Simulation summary

## tantalum monoboride (space group Cmcm), (001) surface
PBEsol results
work function: 3.71 eV
expt.: TaB (Cmcm): work function = 2.9 eV

## 4H-barium ruthenate (space group P63/mmc)
r2SCAN results
bulk modulus: 110 GPa

## Zr2TiN2 (space group C2/m)
r2SCAN results
shear modulus: 123 GPa
Young's modulus: 307 GPa

## wurtzite cobalt(II) oxide (space group P63mc)
spin-polarised G0W0@HSE06 (with r²SCAN+U's spin-orbit coupling added) results
splitting of the conduction edge between the spins by G0W0 from HSE06 with spin-orbit coupling: 0.00 eV
band gap by G0W0 from HSE06 with spin-orbit coupling: 2.56 eV
margin from the conduction edge up to the lowest empty d level by G0W0 from HSE06 with spin-orbit coupling: 1.71 eV

## IrSbTe (space group P213)
HSE06+D3 results
calculated least direct gap: 1.58 eV
calculated band gap with spin-orbit coupling: 1.09 eV
density: 11.60 g/cm³
energy above competing phases: -142 meV/atom
expt.: density = 11.2 g/cm³ (pyrite type, 298 K, ordered, X-ray density)

## strontium lutetium oxide (space group Pnma)
r2SCAN results
formation energy: -3.63 eV per atom

## RaSbO2Cl (space group Cmcm), pH: 7
a Pourbaix diagram (r²SCAN+rVV10, with tabulated energies of ions and oxides) results
driving force to decompose in water at pH 7 and 1.23 V: 0.47 eV per atom
share of its atoms other than O and H that dissolve or leave as gas at pH 7 and 1.23 V: 100 %
volume of the solids with oxygen that it turns into at pH 7 and 1.23 V, over its own: 0.0

## Zr2Rh5Ga intermetallic (space group P4/mmm), (111) surface
r2SCAN results
surface energy: 2.29 J/m²

## BaBS3 (space group P1)
r2SCAN results
volume: 25.8 Å³ per atom

## HfNbSn intermetallic (space group I4/mmm)
r2SCAN results
net magnetic moment: 0.00 μB per atom

## Pb3SnTe4 (lead tin telluride) (space group Pm-3m), (310) surface
r²SCAN+rVV10 results
surface energy: 0.41 J/m²

## Sr2(CN2)F2 (space group P-3m1)
r2SCAN results
shear modulus: 14 GPa
Young's modulus: 39 GPa

## strontium hexafluorozirconate (space group Cmme)
r2SCAN results
formation energy: -4.16 eV per atom

## LiZrGe (space group P4/nmm)
r2SCAN results
volume: 17.6 Å³ per atom

## Sc3Ni4Si4 (space group Immm)
r2SCAN results
net magnetic moment: 0.00 μB per atom

## ScGeTe4 (space group C2/m)
r²SCAN0 results
calculated least direct gap: 1.21 eV
density: 4.61 g/cm³
energy above competing phases: 78 meV/atom

## TlY(BO3)2 (space group R-3)
a learned potential, quasi-harmonic to first order, on a structure that the potential relaxed and DFT didn't results
mean linear thermal expansion at 300 K by a learned potential: 3.1 10⁻⁶/K
mean linear thermal expansion from 300 to 1000 K by a learned potential: 4.2 10⁻⁶/K
mean Grüneisen parameter at 300 K by a learned potential: 0.59
thermal pressure coefficient at 300 K by a learned potential: 1.37 MPa/K
thermal expansion along a at 300 K by a learned potential: -1.0 10⁻⁶/K
thermal expansion along b at 300 K by a learned potential: -1.0 10⁻⁶/K

## EuScGe (europium scandium germanide) (space group I4/mmm)
r2SCAN results
shear modulus: 37.8 GPa
Young's modulus: 91 GPa

## CuVP2S6 (space group P1)
HSE06 results
calculated least direct gap: 2.02 eV

## In2SbP (space group I-42d)
r²SCAN+rVV10 results
net magnetic moment: 0.00 μB per atom

## Hf3Ge2 (hafnium germanide) (space group P4/mbm)
r2SCAN results
density: 12.06 g/cm³
cohesive energy: 6.13 eV/atom
states at Fermi level: 0.606 per eV per atom

## double perovskite Ba2MnMoO6
r²SCAN+U results
net moment per magnetic atom with spins free to turn: 0.00 μB

## Ca3GeN3 (space group R-3)
derived from r²SCAN and from the RPA on formation and cohesion (on r²SCAN's orbitals) results
disagreement between the RPA's formation energy and the functional's: 0.097 eV per atom

## Ca2SF2 (space group P-3m1)
HSE06 results
calculated least direct gap: 4.77 eV

## SrCa2O3 (strontium calcium oxide) (space group P-3m1)
diffusion Monte Carlo on cohesion (with LDA's fixed nodes, against r²SCAN) results
correction by diffusion Monte Carlo to the cohesive energy: -0.15 eV per atom

## NaAgCdS2 (space group P3m1)
r²SCAN+rVV10 results
bulk modulus: 41 GPa

## Cu2NiSiO5 (space group C2/m)
r²SCAN+U results
calculated least direct gap: 0.26 eV

## orthorhombic LaFeO3 (space group Pnma)
derived from the RPA on the spins' coupling (on r²SCAN+U's orbitals) results
lead of the best antiparallel order over parallel spins by the RPA: 210 meV per magnetic atom

## K2Mg3H8 (potassium magnesium hydride) (space group Cmmm)
r2SCAN results
net magnetic moment: 0.00 μB per atom

## strontium hexafluorosilicate (space group Fm-3m)
r2SCAN results
bulk modulus: 58 GPa

## HgCd7Te8 (mercury cadmium telluride) (space group F-43m)
r2SCAN results
electronic permittivity by r2SCAN: 8.12

## ZrTiC (space group C2/m)
r2SCAN results
net magnetic moment: 0.00 μB per atom